{"formula": "CaCd2P2", "sg": "P-3m1", "observed": "band gap = 1.58 eV (powder, photoluminescence)", "xc": "HSE06", "theoretical E_g [eV]": 1.60}
{"formula": "monoclinic Co2FeSe4", "sg": "No. 12", "xc": "r2SCAN+rVV10", "net magnetic moment μ [μB/atom]": 0.00}
{"formula": "hexagonal Pt2SnSi2", "sg": "No. 194", "xc": "r²SCAN", "ΔH_f [eV/atom]": -0.57}
{"formula": "orthorhombic BaAl2Se4", "sg": "No. 66", "xc": "r2SCAN+U ΔSCF, scaled to measurement", "predicted lowest Ce³⁺ 4f → 5d excitation energy [eV]": 3.12}
{"formula": "tetragonal YAgIn2", "sg": "No. 139", "xc": "r2SCAN+rVV10", "volume per atom [Å^3/atom]": 22.6}
{"formula": "tetragonal Nb4W5(109)", "sg": "No. 139", "xc": "r²SCAN", "E_vac − E_F [eV]": 4.67}
{"formula": "TlTeS", "sg": "P1", "xc": "HSE06 with spin-orbit coupling where it matters, at 300 K", "valence-band DOS effective mass m_d* from HSE06 [m_e]": 0.68}
{"formula": "tetragonal MgHgTe2", "sg": "No. 122", "xc": "r²SCAN", "modulus of rigidity (G) [GPa]": 14, "elastic modulus (E) [GPa]": 36}
{"formula": "tetragonal Cd5TeS4", "sg": "No. 82", "case": "carriers: holes", "xc": "HSE06", "smallest principal hole effective mass (HSE06) [m_e]": 0.99, "HSE06 hole effective mass along the heaviest direction [m_e]": 1.11, "assured hole density-of-states effective mass (HSE06) [m_e]": 0.97, "hole Fermi surface complexity factor (HSE06)": 0.9, "assured hole Fermi surface complexity factor (HSE06)": 0.9, "min[E_VB1(k) − E_VB2(k)] for the top two valence bands near the VBM (HSE06) [eV]": 0.04}
{"formula": "triclinic HfZr3O8", "sg": "No. 1", "xc": "r²SCAN", "theoretical smallest direct band-gap energy E_g,dir [eV]": 4.61}
{"formula": "pyrite-type MgSe2", "xc": "an optimally tuned hybrid (PBE-based, with a spin-orbit correction)", "theoretical difference between the minimum direct gap and the fundamental gap with the optimally tuned hybrid functional [eV]": 0.20}
{"formula": "cubic LaGdAl4(100)", "sg": "No. 216", "xc": "r²SCAN", "surface energy σ [J/m²]": 1.31}
{"formula": "orthorhombic ZrNbB2", "sg": "No. 38", "xc": "r²SCAN", "ΔH_f [eV/atom]": -0.78}
{"formula": "Cu2GeTeS2", "sg": "Imm2", "case": "Ta on Cu's site", "xc": "r2SCAN, against HSE06's band edges", "donor ionization energy ΔE_D from the conduction band edge [eV]": 0.51, "defect acceptor level above the valence band edge [eV]": 0.96, "depth ΔE of the deepest defect level from the closer of E_c and E_v [eV]": 0.50, "defect-related photoluminescence (PL) peak energy [eV]": 0.37, "defect capture barrier E_b (classical) [eV]": 0.24}
{"formula": "Hf2ZnN", "sg": "Cmcm", "case": "neutral Zn vacancy", "xc": "r²SCAN", "change in net magnetic moment per vacancy [μB]": 0.00}
{"formula": "monoclinic CaPd3Sn2(11-3)", "sg": "No. 12", "xc": "r²SCAN", "E_vac − E_F [eV]": 4.17}